DFT results

Crystal, Symmetry, System, Method, Remark, Result, experiment
PtNiAgCu5, #25, [001] axis strained uniaxially by +1.5%, GGA-PBEsol, -, distance from silver to the furthest atom in its first coordination sphere 2.757 Å; mean transverse normal strain -0.622 %, -
ordered Hf0.5Ti0.5B2, #191, +3.6% axial strain along [0001] at fixed cross-section, WC, -, "electronic density of states near the Fermi level (within about 0.2 eV) 0.118 states/eV per atom; strain energy 15.76 meV per atom; σ (uniaxial, tension positive) 15.28 GPa", -
Hf2TaNiSi4, #6, -, GGA-PBE, -, formation energy per atom -0.50 eV atom⁻¹, -
MoSeTe, #186, -, B3PW91, -, calculated smallest direct gap 2.255 eV, -
ordered Ge0.25Si0.75O2, #12, ε_biax = -1% in the (010) plane, r²SCAN, -, unit-cell parameter a 8.382 Å; cell length b 5.484 Å; unit-cell parameter c 4.202 Å; density 4.898 g/cm3; average nearest-neighbour interatomic distance 1.776 Å; d_min(Ge–first shell) 1.857 Å, -
3C-SiC, #216, ε_biax = -1.5% in the (111) plane, PBE+D3, -, volume per atom 10.2 Å³ per atom, unstrained SiC (F-43m): volume = 10.35 Å³/atom (diffraction)
cubic PbTiO3, -, initial space group: Pm-3m, SevenNet-0 (machine-learned potential), -, total-energy difference E − E_I4/m 45.08 meV per atom, -
InAgO, #216, at the lattice parameters of NaAgO, GGA-PBE, -, lowest Γ-point phonon frequency excluding acoustic modes (imaginary reported as negative) 145.5 1/cm, -
CaLuB6C6, #160, -, GGA-PBEsol, -, calculated band gap 0.00 eV, -
NaLiBa2P2, P-62m, -, PBE+D3(BJ), -, volume per atom 26.4 Å³ per atom, -
BaWO4, #88, P = 6 GPa, r2SCAN+rVV10, -, electron effective mass m* 1.68 m0, -
half-Heusler MnCoSb, -, -, GGA-PBE, doubtful, electronic density of states near the Fermi level (within about 0.2 eV) 0.880 states/eV per atom; spin polarization ratio near the Fermi energy 6.55 %, -
LuCu6Al6, #71, -, PET-OMAD-S (machine-learned potential), -, formation energy per atom -0.34 eV atom⁻¹, -
NbTeF2, #123, ε_biax = +2.4% in the (001) plane, GGA-PBEsol, -, calculated band gap 0.00 eV, -
Ti2RuAl3, I-4m2, "+2.4% biaxial strain in the (001) plane, other dimensions held", GGA-PBEsol, -, electronic density of states near the Fermi level (within about 0.4 eV) 0.563 states/eV per atom; strain energy 13.85 meV per atom; mean biaxial stress (tension positive) 6.201 GPa, -
Sn3SSe5, -, "two-dimensional crystal, biaxially strained in plane by +2%", PET-OMAD-S (machine-learned potential), -, strain energy 7.614 meV per atom; average in-plane stress (tensile positive) 1.409 N/m, -
MgFe6O8, #225, -, PBE+U, -, unit-cell parameter a 9.412 Å, -
TiTa, Cmmm, -2.4% uniaxial strain along [100], CHGNet 0.3.0 (machine-learned potential), -, "strain energy 1.232 meV per atom; σ (uniaxial, tension positive) -1.044 GPa", -
Al4C2Ge, #160, -, optB86b-vdW, doubtful: it includes the strain energy of another functional's geometry, formation energy per atom 0.08 eV atom⁻¹, -
MoAs, I41md, -, GGA-PBE, -, electronic density of states near the Fermi level (within about 0.2 eV) 0.738 states/eV per atom; average electron speed at the Fermi level 3.372 10⁵ m/s, -
L12 Pt3Sn, Pm-3m, -, PW91, without LO-TO splitting, highest optical phonon frequency at Γ 162 1/cm, -
La2Ag4ZnPb, #166, -, LDA, -, volume per atom 21.5 Å³ per atom, -
Pt3S2Se4, #12, -2.4% axial strain along [010] at fixed cross-section, rev-vdW-DF2, -, average nearest-neighbour interatomic distance 2.454 Å; d_min(S–first shell) 2.406 Å; distance from sulfur to the furthest atom in its first coordination sphere 2.409 Å, -
Pt2InBi, #31, -, PET-OMAD-S (machine-learned potential), doubtful: it relaxed to a cell whose proportions differ from the given one's by over 8%, formation energy per atom -0.32 eV atom⁻¹, -